Simulation summary

Crystal & Symmetry & System & Theory & Remark & Result & observed \\
\hline
half-Heusler LiCdSb & - & - & r2SCAN & - & K0 42 GPa & - \\
Ni2Mn2Cr2O9 & P-3c1 & - & r²SCAN+U & - & average volume per atom 9.5 A^3/atom & - \\
Lu2MoO6 & C2/c & - & r²SCAN+U & - & 4-phonon to total scattering rate ratio τ_4ph⁻¹/τ_tot⁻¹ for heat-carrying modes (phonon BTE, r2SCAN+U, 300 K) 5.2 % & - \\
L12 CoPd3 & - & - & r2SCAN & - & average volume per atom 14.2 A^3/atom & - \\
Bi8Zr3Ti5O28 & P1 & - & r²SCANh, of the electrons alone, at long wavelengths & - & index of refraction (n) 2.331; Δn 0.038 & - \\
ZnSc15N16 & Im-3m & - & r2SCAN & - & magnetic moment per atom 0.00 μ_B/atom & - \\
DyAgSe2 & I41md & - & r²SCAN+rVV10 & 4f moments left out & magnetic moment per atom 0.00 μ_B/atom & - \\
InBi & P4/nmm & - & phonons alone in r²SCAN, at 300 K & - & r2SCAN electron mean free path at 300 K 8.7 nm & - \\
Na5SrNbP4 & Cmc21 & temperature: 900, bands: hse06, carriers: holes, doping: 19 & perturbation theory (r²SCAN) & - & ε∞ used in AMSET 5.7 & - \\
BaPbV2O7 & Pc & - & r²SCAN+rVV10 & - & average volume per atom 15.4 A^3/atom & - \\
magnesium cobaltite & Fd-3m & temperature: 300 & r2SCAN & - & r2SCAN BTE lattice thermal conductivity along c at 300 K 64.22 W/m-K & - \\
GeSbSe & C2/m & - & r²SCAN+rVV10 & - & average volume per atom 28.4 A^3/atom & - \\
V3O4 & Fd-3m & double counting: fixed, bands: r2scan, kelvin: 600 & r²SCAN+DMFT at 600 K with a fixed double counting & - & relative resistivity variation (assumed scattering rate 1/τ → 0.1/τ) 8 %; DMFT-calculated S²/ρ in the PM phase at 600 K 4.8 μW/(cm K²); paramagnetic DMFT electronic thermal conductivity at 600 K 1.4 W/m-K & - \\
strontium nickelate & C2/c & - & rev-vdW-DF2 & - & magnetic moment per atom 0.00 μ_B/atom & - \\
Na2CuAgH4 & Pmn21 & - & HSE06+D3 & - & calculated band-gap energy 1.48 eV & - \\
CaGeO3 & R-3 & - & r2SCAN & - & average volume per atom 11.6 A^3/atom & CaGeO3 (Pnma): volume 10.32 Å³/atom (diffraction) \\
Ca4Y2Pb2CO & P4/mmm & gap: HSE06, wavelength: 365, period: 100, width: 30, height: 150 & r²SCAN, with independent particles & - & Re(ñ) of the film at 365 nm 3.07; imaginary refractive index k of the film at 365 nm 2.27 & - \\
Mg2ZnN2 & I4/mmm & - & r2SCAN & - & density ρ 2.97 g/cm3; ΔE vs. competing phases -17 meV/atom; atomization energy per atom 3.57 eV per atom & - \\
Sr5As2O2 & Ima2 & - & r²SCANh & - & average volume per atom 26.8 A^3/atom & - \\
MgAl2Si2 & P-3m1 & - & r2SCAN & - & magnetic moment per atom 0.00 μ_B/atom & - \\
bismuth pyrotitanate & Fd-3m & - & r²SCAN+rVV10 & - & K0 195 GPa & - \\
nitrogen trifluoride & P63mc & - & HSE06+D3 & - & average volume per atom 16.8 A^3/atom & - \\
CoBO3 & P-31c & - & r2SCAN & - & magnetic moment per atom 0.00 μ_B/atom & - \\
AgCu3O2 & R-3m & temperature: 600, bands: hse06, carriers: holes, doping: 19 & AMSET without the carriers' screening of phonons (r²SCAN's bands fitted to HSE06's, with spin-orbit coupling) & - & AMSET-calculated hole mobility μh at 600 K 7 cm2/V·s; hole drift mobility along the second-best axis at T = 600 K from AMSET 9 cm2/V·s; POP share of the total hole scattering rate at 600 K (pure crystal) 89 %; intrinsic hole–polar-phonon scattering rate at 600 K 120.0 per ps; AMSET carrier mobility at a p-type doping level of 10¹⁹ cm⁻³ and T = 600 K 6 cm2/V·s; p-type conductivity at p = 10¹⁹ cm⁻³ and 600 K (AMSET) 9 S/cm & - \\